Zr2SSe3 (Pmn21); r2SCAN+D3(BJ); V/N 25 A^3/atom
Hg3Zn3Se3STe2 (Cm); r2SCAN; V/N 27 A^3/atom
Sc5Ru4Ga intermetallic (P4/mmm); PBEsol; V/N 16 A^3/atom
strontium yttrium tantalate (I4/m); PBEsol; V/N 14 A^3/atom [expt.: Sr2YTaO6 (P21/c): volume = 14.04 Å³/atom (293 K, diffraction)]
Ag4C4N4TeS3 (Pm); PBEsol; V/N 21 A^3/atom
MnV2Co4Ga intermetallic (I4mm); PBEsol (remark: doubtful: it relaxed to a cell whose proportions differ from the given one's by over 8%); V/N 11 A^3/atom
AgCuGa2TeSe3 (P1); r2SCAN; V/N 25 A^3/atom
Sc4Au3Sn intermetallic (R-3m); PET-MAD-S 1.6 (machine-learned potential); V/N 20 A^3/atom
La3YSb4 (lanthanum yttrium antimonide) (Cmmm); PET-OMat-S (machine-learned potential); V/N 34 A^3/atom
CsZnAs (cesium zinc arsenide) (C2/m); r2SCAN; V/N 33 A^3/atom
Sc6Sn2O (scandium tin oxide) (P-3m1); r2SCAN+D3(BJ)-ATM; V/N 20 A^3/atom
Cd3Zn2S2Se3 (R3m); PET-MAD-S 1.6 (machine-learned potential); V/N 25 A^3/atom